Calculated properties

monoclinic As₂O₂Cl₆ in P2₁/c, No. 14 by r2SCAN+D4 => volume 24 Å³ per atom
rhombohedral lutetium oxide chloride in R3̄m, No. 166 by r2SCAN => volume 19 Å³ per atom
tetragonal Sn₂Ru₃NiMg₂ in P4̄m2, No. 115 by r2SCAN => volume 15 Å³ per atom
Li5Mn7Ge4 in P-43m by PBE => volume 13 Å³ per atom
tetragonal CuCsC₂ in P4₂/mmc, No. 131 by r2SCAN => volume 28 Å³ per atom
orthorhombic Ru₂CsSe₃ in Cmcm, No. 63 by r2SCANh => volume 28 Å³ per atom
triclinic Co₂Ag₃F₇ in P1̄, No. 2 by r2SCAN+U => volume 13 Å³ per atom
monoclinic V₄Cr₂C₃H₃ in C2/m, No. 12 by r2SCAN => volume 8 Å³ per atom
Rb3LuO3 in C2/m by HSE06 => volume 24 Å³ per atom
RaSr2Br6 in P-3m1 by r2SCAN+rVV10 => volume 35 Å³ per atom
orthorhombic GdCs₅S₄ in I222, No. 23 by PBE => volume 46 Å³ per atom
KCoO2 in P4/nmm by HSE06 => volume 14 Å³ per atom [observed: volume 14.36 Å³/atom (diffraction)]
TlSe-type InKS₂ by r2SCAN => volume 26 Å³ per atom [observed: InKS2 (C2/c): volume 27.91 Å³/atom (diffraction)]
triclinic Lu₅Na₂Rb₃O₁₀ in P1̄, No. 2 by r2SCAN => volume 15 Å³ per atom
Tl3GeTe3 in R-3 by r2SCAN+rVV10 => volume 33 Å³ per atom
tetragonal Ir₂CaSi₂ in I4/mmm, No. 139 by r2SCAN => volume 17 Å³ per atom